1. orthorhombic In₄P₃As [Amm2, no. 38]: MACE-MPA-0+D3(BJ) (machine-learned potential) Debye temperature Θ_D from the average sound velocity 257.1 K
2. hexagonal tantalum diboride: DFT (PBE) Debye temperature Θ_D from the average sound velocity 638.1 K [lab value: Debye temperature 452 K (calorimetric, low-temperature heat capacity)]
3. face-centered cubic cobalt: DFT (PBEsol) Debye temperature Θ_D from the average sound velocity 537.6 K [lab value: Debye temperature 410 K (cubic)]
4. In4Ga2P3As3 [Cm]: PET-OMat-S+D3(BJ) (machine-learned potential) Debye temperature Θ_D from the average sound velocity 283.6 K
5. KAg2Cl3 [Immm]: DFT (r2SCAN) Debye temperature Θ_D from the average sound velocity 165.8 K
6. Sn3Si5 [Cmm2]: PET-OMat-S (machine-learned potential) Debye temperature Θ_D from the average sound velocity 335.4 K
7. NiAs2 [C2/c]: DFT (LDA) Debye temperature Θ_D from the average sound velocity 363.5 K
8. monoclinic GaAlSb₂ [P2/m, no. 10]: PET-OMat-S (machine-learned potential) Debye temperature Θ_D from the average sound velocity 245.9 K
9. trigonal Cu₂BiGaO₄ [P3̄m1, no. 164]: DFT (PBEsol) Debye temperature Θ_D from the average sound velocity 268.5 K
10. trigonal GeSi₅ [P3m1, no. 156]: DFT (LDA) Debye temperature Θ_D from the average sound velocity 566.7 K
11. Ga2AlN3 [I-4m2]: DFT (PBEsol) Debye temperature Θ_D from the average sound velocity 682.3 K
12. tetragonal TiTaCo₂ [P4/mmm, no. 123]: DFT (PBE) Debye temperature Θ_D from the average sound velocity 364.5 K
13. CsCl-type CoTi: r²SCAN+rVV10 Debye temperature Θ_D from the average sound velocity 516.5 K [lab value: Debye temperature 400 K (from elastic constants, quoted from Siethoff)]
14. tetragonal In₅P₃As₂ [I4̄m2, no. 119]: DFT (r2SCAN) Debye temperature Θ_D from the average sound velocity 278.9 K
15. monoclinic Ga₂AlSbAs₂ [Pm, no. 6]: MACE-MPA-0 (machine-learned potential) Debye temperature Θ_D from the average sound velocity 276.5 K
16. rhombohedral Zr₈O₁₃ [R3̄, no. 148]: DFT (PBE) Debye temperature Θ_D from the average sound velocity 469.7 K